1. BeSiO3 in Aem2: G0W0 with the Bethe-Salpeter equation (from r²SCAN) (remark: estimated for the indirect exciton, with the direct one at 8.49 eV) computed optical band gap (G0W0-BSE) 8.30 eV
2. Li2BeH4 in P21/c: G0W0 with the Bethe-Salpeter equation (from r²SCAN) computed optical band gap (G0W0-BSE) 6.61 eV, lowest zero-momentum exciton energy EX (G0W0/BSE) 6.61 eV, computed exciton binding energy Eb accounted for in the optical band gap 0.66 eV
3. Mg2TiO4 in P4_122: G0W0 with the Bethe-Salpeter equation (from r²SCAN) computed optical band gap (G0W0-BSE) 4.70 eV, lowest zero-momentum exciton energy EX (G0W0/BSE) 4.70 eV, computed exciton binding energy Eb accounted for in the optical band gap 1.38 eV
4. CsLuO2 in R-3m: G0W0 with the Bethe-Salpeter equation (from r²SCAN) (remark: estimated for the indirect exciton, with the direct one at 4.48 eV) computed optical band gap (G0W0-BSE) 4.13 eV
5. scheelite-type RbTcO4 in I4_1/a: G0W0 with the Bethe-Salpeter equation (from r²SCAN) computed optical band gap (G0W0-BSE) 3.49 eV, lowest zero-momentum exciton energy EX (G0W0/BSE) 3.49 eV, computed exciton binding energy Eb accounted for in the optical band gap 3.13 eV
6. LiBeH3 in P-1: G0W0 with the Bethe-Salpeter equation (from r²SCAN) computed optical band gap (G0W0-BSE) 6.87 eV, lowest zero-momentum exciton energy EX (G0W0/BSE) 6.93 eV, computed exciton binding energy Eb accounted for in the optical band gap 0.84 eV
7. Cs2SiF6 in P6_3mc: G0W0 with the Bethe-Salpeter equation (from r²SCAN) computed optical band gap (G0W0-BSE) 10.61 eV, lowest zero-momentum exciton energy EX (G0W0/BSE) 10.61 eV, computed exciton binding energy Eb accounted for in the optical band gap 1.42 eV
8. K3Ho(PO4)2 in P21/m: G0W0 with the Bethe-Salpeter equation (from r²SCAN) (remark: 4f levels left out) computed optical band gap (G0W0-BSE) 7.68 eV, lowest zero-momentum exciton energy EX (G0W0/BSE) 7.74 eV, computed exciton binding energy Eb accounted for in the optical band gap 0.88 eV
9. NaAlS2 in I4/mcm: G0W0 with the Bethe-Salpeter equation (from r²SCAN) (remark: estimated for the indirect exciton, with the direct one at 5.26 eV) computed optical band gap (G0W0-BSE) 5.00 eV
10. MgAl2S4 in Pc: G0W0 with the Bethe-Salpeter equation (from r²SCAN) computed optical band gap (G0W0-BSE) 5.37 eV, lowest zero-momentum exciton energy EX (G0W0/BSE) 5.37 eV, computed exciton binding energy Eb accounted for in the optical band gap 0.43 eV [experimental value: MgAl2S4 (Pnma): band gap = 4.14 eV (single crystal, 300 K, optical energy gap)]
11. vacancy-ordered double perovskite Cs2TiBr6: G0W0 with the Bethe-Salpeter equation (from r²SCAN) computed optical band gap (G0W0-BSE) 2.32 eV, lowest zero-momentum exciton energy EX (G0W0/BSE) 2.34 eV, computed exciton binding energy Eb accounted for in the optical band gap 1.35 eV [experimental value: optical gap = 1.81 eV (vacancy-ordered double perovskite, cubic, powder, optical absorption)]
12. Ca6WMoO12 in R-3: G0W0 with the Bethe-Salpeter equation (from r²SCAN) computed optical band gap (G0W0-BSE) 3.02 eV, lowest zero-momentum exciton energy EX (G0W0/BSE) 3.02 eV, computed exciton binding energy Eb accounted for in the optical band gap 1.72 eV